With HSE06, we obtain for Sr₇Ag₂Al₁₂O₂₄ [R3m, No. 160] a calculated band gap of 2.67 eV. Calculations on Al₃PS₃ [Pm, No. 6] with HSE06 yield a calculated band gap of 2.85 eV. Calculations on ordered InI₀.₅Br₀.₅ [Amm2, No. 38] with HSE06 yield a calculated band gap of 1.25 eV. Calculations on α-PbO2-type tin dioxide with HSE06 yield a calculated band gap of 3.21 eV. In the lab, SnO2 (Pbcn) shows a band gap of 3.74 eV (film, optical transmission). With r²SCAN, we obtain for Li₄TcRhSi₂ [R3m, No. 160] a calculated band gap of 0.00 eV. With HSE06, we obtain for CaAl₂O(BO₃)₂ [R32, No. 155] a calculated band gap of 6.53 eV. Calculations on antimony trichloride (SbCl₃) [P6₃/mmc, No. 194] with r2SCAN+rVV10 yield a calculated band gap of 2.86 eV. Calculations on strontium pyrotantalate (Sr₂Ta₂O₇) [Cmc2₁, No. 36] with HSE06 yield a calculated band gap of 4.55 eV. Experimentally, Sr2Ta2O7 (Cmcm) has a band gap of 4.6 eV.